DFT results

revPBE+D3 run on chalcopyrite AIS (space group I-42d) finished: ΔE_f = -0.40 eV/atom
BLYP run on orthorhombic silicon diselenide (remark: it relaxed far from the starting structure) finished: ΔE_f = -0.47 eV/atom; vs lab value: formation enthalpy = -180 kJ/mol, or -0.61 eV/atom (298 K, thermochemical tables)
G₀W₀@HSE06 run on monoclinic antimony telluroiodide (space group C2/m), on the r2SCAN+rVV10 structure finished: calculated minimum direct band gap = 1.89 eV
revPBE run on cubic KOs2O6 (space group Fd-3m) finished: lattice constant a = 10.239 Å; vs lab value: a = 10.099 Å (β-pyrochlore)